First-principles data

crystal, space group, theory, formation energy [eV per atom], measured
laitakarite (Bi₄Se₃), -, optB86b-vdW, -0.28, -
ordered Hg₀.₅Cd₀.₅SiAs₂, I4̄, hybrid DFT (HSE06), -0.12, -
thiospinel CuTi2S4, Fd-3m, DFT (r2SCAN), -1.36, -
NaY(O2)2, Fddd, hybrid DFT (HSE06), -1.79, -
MgSn₄O₈B₂, P4̄, DFT (r2SCAN), -1.88, -
Zn₂PCl, Pmc2₁, r2SCAN+rVV10, -0.68, -
KScMo2O8, P-3m1, DFT (r2SCAN), -2.58, -
Li3NbO4, Fmm2, r2SCAN+rVV10, -2.60, -
TaNaO₂, P6₃/mmc, DFT (r2SCAN), -2.44, -
InSe (indium monoselenide), C2/m, r2SCAN+rVV10, -0.63, InSe (phase not stated): formation enthalpy = -118 kJ/mol (298.15 K)
Au₂Ba, P6/mmm, DFT (r2SCAN), -0.82, -
Bi₂Sn₅Y₃, Cmmm, r2SCAN+rVV10, -0.57, -
HoOBr (holmium oxybromide), P4/nmm, r2SCAN+D4, -3.30, -
CdSO₄ (cadmium sulfate), Cmcm, r2SCAN+D4, -1.57, "CdSO4 (Pmn21): formation enthalpy = -933.2 kJ/mol (powder, standard thermochemical table)"
CdSe₂O₅, C2/c, DFT (r2SCAN), -0.97, CdSe2O5 (phase not stated): formation enthalpy = -828 kJ/mol (298.15 K)
SrV₂O₆ (strontium metavanadate), C2/m, DFT (PBEsol), -2.64, -